Calculated properties

formula  space group  system  theory  remark  result  lab value
YCo3B2 (yttrium cobalt boride)  P6/mmm  -  rev-vdW-DF2  -  formation energy -0.53 eV atom⁻¹  -
CeTe3  Cmcm  -  RPBE  it relaxed far from the starting structure  formation energy -0.98 eV atom⁻¹  -
CaMn2O4 marokite  -  -  BEEF-vdW  -  formation energy -2.21 eV atom⁻¹  -
Bi2Ga4O9 (bismuth gallium oxide)  Pbam  -  revPBE  -  formation energy -1.49 eV atom⁻¹  -
strontium acetylide-I  -  -  revPBE  -  V/N 19.9 Å³ per atom  volume = 19.09 Å³/atom (diffraction)
rhombohedral BiI3  R-3  -  HSE06  -  lattice parameter a 7.749 Å; lattice parameter c 22.922 Å  a = 7.512, c = 20.7 Å (polycrystal)
rock-salt lithium chloride  Fm-3m  -  rev-vdW-DF2  -  formation energy -2.00 eV atom⁻¹  formation enthalpy = -408 kJ/mol, or -2.11 eV/atom (cubic)
orthorhombic palladium diselenide  Pbca  -  r²SCAN-L  -  theoretical minimum direct band gap 0.82 eV  -
β-dimagnesium silicide  -  with r2SCAN cell and atomic positions  G0W0 and the Wannier-Mott model, for the lowest exciton, which may be dark or indirect  estimated for the indirect exciton, with the direct one at 2.67 eV, and with the binding by the Wannier–Mott model  theoretical optical bandgap 0.76 eV  band gap = 0.77 eV (antifluorite, 0 K)
Pb2V2O5(SeO3)2  P-1  -  PBE+U  -  V/N 14.9 Å³ per atom  volume = 14.04 Å³/atom (293 K, diffraction)
indium orthovanadate  Cmcm  -  optB88-vdW  -  rigidity modulus μ of the isotropic aggregate 41.3 GPa; E_iso 106 GPa; ν (polycrystalline) 0.280; elastic tensor component C11 198 GPa; elastic tensor component C12 63.0 GPa; elastic tensor component C13 71.2 GPa  -
barium magnesium niobium oxide  P-3m1  -  r²SCAN+D4  -  formation energy -3.27 eV atom⁻¹  -
NaBO2  R-3c  -  HSE06+D3  -  V/N 10.5 Å³ per atom  volume = 11.08 Å³/atom (diffraction)
Heusler InNi2Ti  -  -  revPBE+D3  -  formation energy -0.39 eV atom⁻¹  formation enthalpy = -114 kJ/mol (by high-temperature direct reaction calorimetry)
Tl2CdSnSe4 (thallium cadmium tin selenide)  I-42m  -  r²SCAN0  -  theoretical band gap 2.12 eV  band gap = 1.39 eV (optical)
Cs2AgBiBr6  Fm-3m  -  r²SCAN+rVV10  -  formation energy -1.30 eV atom⁻¹  -
skutterudite LaOs4Sb12  -  -  RPBE  -  magnetization M 0.00 μB/atom  -
alpha-germanium(II) telluride  -  -  B3LYP  it relaxed far from the starting structure  lattice parameter a 4.034 Å; lattice parameter c 29.512 Å  a = 4.17, c = 10.66 Å (rhombohedral)
BLiO3Sr  P21/c  -  r²SCANh  -  formation energy -2.87 eV atom⁻¹  -
brownmillerite-type Co2O5Sr2  Ima2  -  revTPSS  -  lattice parameter a 16.083 Å; unit-cell parameter b 5.436 Å; lattice parameter c 5.368 Å  a = 15.778, b = 5.574, c = 5.47 Å (diffraction, on the paper's own axes)
cubic perovskite potassium metatantalate  -  -  rVV10  -  theoretical band gap 2.15 eV  band gap = 3.5 eV (powder, diffuse reflectance)
Cs2Hg6S7 (cesium mercury sulfide)  P42nm  -  revPBE+D3  -  formation energy -0.44 eV atom⁻¹  -
bismuth orthotantalate  Pnna  with r2SCAN cell and atomic positions  HSE06 with spin-orbit coupling  -  theoretical band gap 4.19 eV  BiTaO4 (phase not stated): band gap = 2.7 eV
antifluorite K2Se  Fm-3m  on the r2SCAN+rVV10 structure  G0W0 from PBE  -  theoretical minimum direct band gap 3.98 eV  -